Computed values

Crystal; Symmetry; Case; Functional; Result
Sr5GaO2; Cmmm; -; r²SCAN; "highest magnetic moment on any atom 0.18 Bohr magnetons; saturation magnetic polarisation Js 0.00 T; magnitude of the spin polarization at the Fermi level 0.00 %; lowest energy among non-FM spin configurations, referenced to FM -89 meV per magnetic atom"
Y3AuO6; C2/m, monoclinic; -; r²SCAN; bulk modulus B0 152 GPa
InAlO3; P6_3/mmc, hexagonal; hydrogen interstitial; r²SCAN, against HSE06's band edges; "position of the defect's donor level below E_CBM 0.41 eV; deepest defect level measured from the nearest band edge 0.41 eV; acceptor level position above Ev 3.64 eV; H⁺ interstitial formation energy at the top of the valence band (chemical potential from H2 gas) -1.36 eV"
RbH2S3; C2; -; r²SCAN+rVV10; magnetic moment per atom 0.00 Bohr magnetons per atom
AgAu2Al3O6; C2/m, monoclinic; -; HSE; "calculated lowest direct bandgap 2.83 eV; calculated band gap with SOC 1.79 eV"
HfPt5In2; I4/mmm, tetragonal; -; r²SCAN; magnetic moment per atom 0.00 Bohr magnetons per atom
CaBiO(CO3)F; Pcca, orthorhombic; -; a hybrid's calculation of manganese's light (HSE06 ΔSCF on r²SCAN+U's structure, scaled to measurement); Mn²⁺ photoluminescence (PL) energy 2.31 eV
RbAlGeO4; Pna2_1, orthorhombic; -; HSE; "calculated lowest direct bandgap 5.62 eV; calculated band gap with SOC 5.62 eV"
Ba3GeTe5; I4/mcm; -; r²SCAN+rVV10; bulk modulus B0 30 GPa
BaSe2; I4/mcm, tetragonal; -; r²SCAN+rVV10; "Wulff-averaged surface energy 0.57 J m⁻²; Wulff area ratio A_{hkl}/A_total for the dominant form 64 %; flatness of the Wulff construction 1.12; elongation of the Wulff polyhedron 1; Wulff shape sphericity Ψ 0.91; energy of formation of a 5 nm nanocrystal -1.484 eV per atom"
GaB4As5; C2, monoclinic; hydrogen interstitial; the study of a defect (r²SCAN+rVV10, against HSE06's band edges); E_form (mid-gap Fermi level, growth conditions favoring the defect) 1.97 eV
Ti5C4Bi; P6_3/mmc, hexagonal; -; r²SCAN; "G-modulus 105 GPa; tensile modulus 262 GPa"
Cs2Ba4Sc20Hf2Ge6N17; I4/mmm; -; r²SCAN; ΔEf -1.60 eV per atom
SrCuSi; P6_3/mmc, hexagonal; -; r²SCAN+rVV10; volume 22.4 A^3/atom
CsRbIn2Te4; P4/nbm, tetragonal; -; HSE; calculated band gap Eg 1.87 eV
half-Heusler HfCoSb; F-43m; -; r²SCAN+rVV10; volume 18.1 A^3/atom
Zn5I2O12; R3, rhombohedral; (10-14) surface; r²SCAN; specific surface energy 0.78 J m⁻²
Bi3AsTe3; P21/m; -; GLLB-SC; calculated offset of the lowest direct bandgap above the fundamental bandgap with the GLLB-SC functional 0.13 eV
Sr3Pd; Pnma; -; r²SCAN+rVV10; calculated band gap Eg 0.00 eV
Zr4Ni2In5; P2/m, monoclinic; -; r²SCAN; volume 20.3 A^3/atom
W3Re2O16; C2, monoclinic; -; r²SCAN+U+rVV10; "ρ 6.58 g/cc; formation energy with respect to competing phases 35 meV atom⁻¹"
Cs2Na2PbSi11As10P2; Pm, monoclinic; -; r²SCAN; bulk modulus B0 28 GPa
MoOsAlSi2; I4mm; -; r²SCAN; magnetic moment per atom 0.00 Bohr magnetons per atom
Mo2Al3Si; P3_112, trigonal; -; r²SCAN; "ρ 5.69 g/cc; atomisation energy per atom 4.75 eV per atom; N(EF) 0.348 per eV per atom"